Simulation summary

Within DFT-PBE, CdCrF₄ in I4/mcm ([110], [001] shear strain component = +4.5%) is found to have a mean NN distance of 2.042 Å, a shortest Cr–neighbor distance in the first coordination shell of 1.964 Å and a maximum distance from Cr to its first-shell neighbors of 2.005 Å.
Within PBE+D3(BJ), CaSn2ZnO4 in I4mm (-1% biaxial strain in the (001) plane) is found to have a theoretical band-gap energy of 1.63 eV.
2H-CuInO₂ in P6₃/mmc (biaxial ε∥ = +1.6%, (112̄0) plane) was studied in PET-MAD-S 1.6+D3(BJ) (machine-learned potential), where its lowest zone-centre optic mode frequency (negative when imaginary) equals 39.27 cm^-1.
HfRu2IrO8 in C2/m was studied in DFT (LDA), where its theoretical band-gap energy equals 0.00 eV.
Within TPSS, Ti₂PtPdSi₄ in Pm is found to have a N(E) within ~0.2 eV of EF of 0.280 states/eV per atom.
Within GW (G0W0 from PBE), cubic perovskite AlLaO₃ ([110] axis strained by +3%, remaining dimensions unchanged) is found to have a theoretical band-gap energy of 4.48 eV. Experimentally, unstrained AlLaO3 (R-3c) has a band gap of 5.6 eV (single crystal, optical measurement).
TiSiC₂ in P6₃mc ([11̄00] axis strained by -4.5%, remaining dimensions unchanged) was studied in SevenNet-l3i5 (machine-learned potential), where its energy difference ΔE with respect to the unstrained lattice equals 19.99 meV per atom and its axial stress under uniaxial loading (tensile positive) equals -12.05 GPa.
Within PET-MAD-S 1.6 (machine-learned potential), ScInO₃ in R3c (biaxial ε∥ = +2.4%, (0001) plane) is found to have an energy difference ΔE with respect to the unstrained lattice of 14.83 meV per atom and an average in-plane stress (σxx + σyy)/2 (tensile > 0) of 7.935 GPa.
Within RPBE, a 2D sheet of SnPtS₂Se₂ (-1.2% in-plane biaxial strain) (remark: doubtful) is found to have an ionization energy of 5.71 eV.
Ge₃Si₃N₈ in Pm (biaxial ε∥ = -0.5%, (100) plane) was studied in DFT-PBEsol, where its mean atomic volume equals 11.3 Å3/atom.
CrFeO₃ in R3c was studied in DFT-PBE, where its mean atomic volume equals 9.9 Å3/atom.
Within PBE+D3(BJ), Bi₃SbTe₆ in R3m (-3% equibiaxial strain in (0001), other strain components zero) is found to have a mean NN distance of 3.043 Å, a shortest Bi–neighbor distance in the first coordination shell of 3.029 Å and a maximum distance from Bi to its first-shell neighbors of 3.190 Å.
Within DFT-r2SCAN, Mg₄IBr₇ in Cm is found to have a mean atomic volume of 27.4 Å3/atom.
Within DFT-PBE, K₂TaNbO₆ in P4mm (biaxial ε∥ = +2%, (001) plane) (remark: doubtful) is found to have an electron effective mass of 0.43 m_0.
Within SCAN, Ag₂CuSn in P2₁/m (biaxial ε∥ = -0.75%, (010) plane) is found to have a theoretical band-gap energy of 0.00 eV.
Within PBE+D3(BJ), 2H-GaS (initial space group P63/mmc) is found to have a lattice parameter a of 3.591 Å, a unit-cell parameter c of 15.45 Å, a calculated density of 3.920 g cm⁻³, a mean NN distance of 2.341 Å and a shortest interatomic distance involving Ga of 2.341 Å. As measured, it has a = 3.59 Å and a density of 3.86 g/cm³ (298 K).
Within optB88-vdW, YB₆ in Pm3̄m is found to have a N(E) within ~0.2 eV of EF of 0.123 states/eV per atom, a VRH-averaged elastic modulus E of 206.1 GPa, a single-crystal elastic constant C11 of 454.4 GPa and a single-crystal elastic constant C12 of 30.76 GPa. In experiments on YB6 (Pm-3m), the Young's modulus is 383 GPa.
Ni₁₂CdAl₃ in P4/mmm was studied in DFT (LDA), where its N(E) within ~0.4 eV of EF equals 1.034 states/eV per atom, its degree of spin polarisation around EF equals -21.92 % and its largest local spin magnetic moment μ_spin equals 0.232 μB.
Within PET-OMat-S (machine-learned potential), TaTiO₄ in P4̄2₁m is found to have a single-crystal elastic constant C44 of 93.11 GPa and a polycrystalline Poisson's ratio ν (Hill average) of 0.308.
Within GFN1-xTB (tight binding), SiGe in I4̄m2 (biaxial ε∥ = -2.4%, (001) plane) is found to have a mean atomic volume of 22.5 Å3/atom.
Sr₂MnVO₆ in P4/mmm was studied in PET-OMat-S (machine-learned potential), where its lowest zone-centre optic mode frequency (negative when imaginary) equals -292.2 cm^-1.
Within DFT-PBEsol, HfZrTi₂N₄ in Cm (ε_[010] = -1.5%, uniaxial) is found to have a N(E) within ~0.2 eV of EF of 0.386 states/eV per atom, an energy difference ΔE with respect to the unstrained lattice of 3.142 meV per atom and an axial stress under uniaxial loading (tensile positive) of -6.247 GPa.
Within PBE0, WS₃ in Pm3̄m is found to have a theoretical band-gap energy of 0.00 eV.
Within DFT-r2SCAN, Cd2Al3GaS8 in C2 (+3% biaxial strain in the (010) plane) is found to have a maximum distance from Cd to its first-shell neighbors of 2.578 Å and a lattice strain Δd/d0 of the (010) planes of -3.903 %.